Computed values

Compound & Symmetry & Case & measured & Functional & Result \\
\hline
NaBrF2 & R-3m & at 15 GPa & - & HSE06 & a-axis length 3.340 angstrom; unit cell dimension c 17.41 angstrom; density ρ 4.174 g/cm³; average nearest-neighbour interatomic distance 1.986 angstrom; minimum first-shell coordination distance d$_{min}$ of F 1.929 angstrom; longest F–neighbour distance in the first coordination sphere 1.929 angstrom \\
Ba2Ag4CuGe3 & P-4m2 & +1% biaxial strain in the (001) plane & - & r2SCAN & a-axis length 4.669 angstrom; unit cell dimension c 10.50 angstrom; density ρ 7.164 g/cm³; average nearest-neighbour interatomic distance 2.825 angstrom; minimum first-shell coordination distance d$_{min}$ of Ge 2.634 angstrom; longest Ge–neighbour distance in the first coordination sphere 2.699 angstrom \\
KH$_{3}$Cu$_{2}$S$_{2}$O$_{10}$ & C2/m, #12 & - & a = 8.955, b = 6.265, c = 7.628 Å (diffraction, on the paper's own axes) & r2SCAN & a-axis length 8.952 angstrom; b 6.244 angstrom; unit cell dimension c 7.644 angstrom; density ρ 3.469 g/cm³; average nearest-neighbour interatomic distance 1.473 angstrom; lattice angle β of the conventional cell 118.2 ° \\
Zr$_{2}$Al$_{4}$C$_{5}$ & R$\bar{3}$m, #166 & - & - & r2SCAN & a-axis length 3.341 angstrom; unit cell dimension c 41.00 angstrom; density ρ 4.405 g/cm³; average nearest-neighbour interatomic distance 2.090 angstrom; minimum first-shell coordination distance d$_{min}$ of Al 1.936 angstrom; longest Al–neighbour distance in the first coordination sphere 2.159 angstrom \\